Calculated properties

rhombohedral ScKO2 in R-3m, no. 166 / PBEsol / lattice constant a: 3.206 Å / lattice constant c: 18.20 Å / density: 3.568 g/cm³ / mean distance to the nearest neighbour: 2.281 Å / shortest distance from O to its first shell of neighbours: 2.145 Å / longest distance from O to its first shell of neighbours: 2.145 Å; vs expt.: a = 3.22, c = 18.3 Å (α-NaFeO2 type, powder), density 3.46 g/cm³ (α-NaFeO2 type, powder)
Ge7SiC8 in P3m1, -0.8% biaxial strain in the (0001) plane / rev-vdW-DF2 / lattice constant a: 2.965 Å / lattice constant c: 26.72 Å / density: 5.161 g/cm³ / mean distance to the nearest neighbour: 1.884 Å / shortest distance from Si to its first shell of neighbours: 1.824 Å / longest distance from Si to its first shell of neighbours: 1.912 Å
orthorhombic CoFeB in Amm2, no. 38, uniaxial strain ε = -3% along [100] / PBE / lattice constant a: 6.884 Å / lattice constant b: 4.286 Å / lattice constant c: 7.118 Å / density: 7.945 g/cm³ / mean distance to the nearest neighbour: 2.082 Å / shortest distance from Fe to its first shell of neighbours: 2.147 Å
monoclinic V3In3N8 in Pm, no. 6 / PBE / lattice constant a: 8.142 Å / lattice constant b: 3.339 Å / lattice constant c: 8.495 Å / density: 4.828 g/cm³ / mean distance to the nearest neighbour: 1.881 Å / β of the conventional cell: 114.8 °
trigonal CaPbSb4O12 in P-31m, no. 162, uniaxial strain ε = -2% along [1-100] / PBEsol / lattice constant a: 5.216 Å / lattice constant c: 10.46 Å / density: 6.157 g/cm³ / mean distance to the nearest neighbour: 2.042 Å / shortest distance from Ca to its first shell of neighbours: 2.386 Å / longest distance from Ca to its first shell of neighbours: 2.404 Å
cubic perovskite TiSrO3, P = 4.5 GPa / r2SCAN / lattice constant a: 3.878 Å / density: 5.226 g/cm³ / mean distance to the nearest neighbour: 2.099 Å; vs expt.: TiSrO3 (cubic perovskite, Pm-3m) at ambient pressure: a = 3.905 Å (single crystal, XRD); TiSrO3 (perovskite, Pm-3m) at ambient pressure: density 5.12 g/cm³ (from unit-cell volume)
thenardite (Na2SO4) in Fddd, +1% uniaxial strain along [100] / LDA / lattice constant a: 5.820 Å / lattice constant b: 9.521 Å / lattice constant c: 12.06 Å / density: 2.824 g/cm³ / mean distance to the nearest neighbour: 1.710 Å / shortest distance from Na to its first shell of neighbours: 2.273 Å; vs expt.: Na2SO4 (oF56, Fddd): a = 5.86 Å (on the paper's own axes); unstrained Na2SO4 (thenardite, Fddd): density 2.7 g/cm³
orthorhombic ZnMgSiO4 in I2_12_12_1, no. 24, uniaxial strain ε = +0.5% along [010] / PBEsol / lattice constant a: 6.508 Å / lattice constant b: 6.865 Å / lattice constant c: 7.116 Å / density: 3.798 g/cm³ / mean distance to the nearest neighbour: 1.739 Å / shortest distance from Si to its first shell of neighbours: 1.644 Å
trigonal LuLaO3 in P3m1, no. 156, +2% (0001) biaxial strain / PBEsol / lattice constant a: 3.821 Å / lattice constant c: 17.19 Å / density: 8.294 g/cm³ / mean distance to the nearest neighbour: 2.306 Å / shortest distance from Lu to its first shell of neighbours: 2.131 Å / longest distance from Lu to its first shell of neighbours: 2.266 Å
monoclinic In6S7 in P2_1/m, no. 11 / PBEsol / lattice constant a: 9.059 Å / lattice constant b: 3.878 Å / lattice constant c: 17.06 Å / density: 5.170 g/cm³ / mean distance to the nearest neighbour: 2.599 Å / β of the conventional cell: 101.7 °; vs expt.: a = 9.09, b = 3.887 Å (crystal structure determination, on the paper's own axes)
trigonal ReMoW2S8 in P3m1, no. 156, uniaxial strain ε = +1.2% along [11-20] / PBE+D3(BJ) / lattice constant a: 3.154 Å / lattice constant c: 23.99 Å / density: 7.234 g/cm³ / mean distance to the nearest neighbour: 2.399 Å / shortest distance from W to its first shell of neighbours: 2.404 Å / longest distance from W to its first shell of neighbours: 2.414 Å
CdFeMn4O8 in F-43m / PBE+U / lattice constant a: 8.759 Å